First-principles data

According to SevenNet-l3i5 (machine-learned potential), hexagonal Hf3P2S3 (P-62m) (+1.2% uniaxial strain parallel to [11-20]) has a strain energy per atom of 1.394 meV per atom and a uniaxial stress (tension positive) of 1.929 GPa.
At the PBE+U level, LuMn3B4O12 (R32) shows a ΔH_f of -2.65 eV/atom.
According to PET-OMAD-S (machine-learned potential), trigonal ordered In0.5Al0.5N (P3m1) has an average volume per atom of 12.9 Å^3/atom.
According to BLYP, CaSrSn2O6 (P4/mmm) (at 3 GPa) has a calculated E_gap of 1.11 eV.
According to PBE+U, cubic Li23Gd6C (Fm-3m) has a calculated k-mesh bandgap (can be wider than the actual bandgap, values under 0.1 eV given as 0) of 0.00 eV.
At the GFN1-xTB (tight binding) level, cubic Ti (Im-3m) shows an average volume per atom of 17.8 Å^3/atom. In experiments on it, the volume is 17.68 Å³/atom (298 K, diffraction).
At the WC level, Cu2NiAg (F-43m) shows a ΔH_f of 0.16 eV/atom.
According to PBE, orthorhombic BaPbTi2O6 (Pmm2) (under biaxial strain of +3% in the (100) plane, other dimensions fixed) (remark: doubtful) has an electron band mass of 0.98 m_e.